Simulation summary

1. Ca₂PtGeP₄ (C2/c, no. 15): r2SCAN volume 21 Å³ per atom
2. potassium copper trichloride (Pnma, no. 62): r²SCAN+U volume 24 Å³ per atom [experiment: KCuCl3 (P21/c): volume 24.06 Å³/atom (diffraction)]